Calculated properties

With DFT-r2SCAN, we obtain for germanium replacing magnesium in zinc-blende MgTe (1 out of 27) a computed widest DOS gap near the Fermi level E$_F$ of 1.888 eV and a computed HOMO-LUMO gap of 1.888 eV. In experiments on undoped MgTe (F-43m), the band gap is 3.5 eV (quoted in the Experimental column of Table 1). Calculations on ZrBi$_2$SrO$_6$ in R3, rhombohedral with N12 yield a computed widest DOS gap near the Fermi level E$_F$ of 3.289 eV and a computed HOMO-LUMO gap of 3.289 eV. Calculations on lead replacing tantalum in monoclinic TaLaO$_4$ (12.5% Pb doping) with AM05 yield a computed widest DOS gap near the Fermi level E$_F$ of 2.417 eV and a computed HOMO-LUMO gap of 0.311 eV. Calculations on a neutral tellurium vacancy (site 2 of 3) in HgCd$_5$Se$_3$Te$_3$ in P3m1, trigonal (cell size N$_{atoms}$ = 36) with HSEsol yield a computed widest DOS gap near the Fermi level E$_F$ of 0.970 eV and a computed HOMO-LUMO gap of 0.970 eV.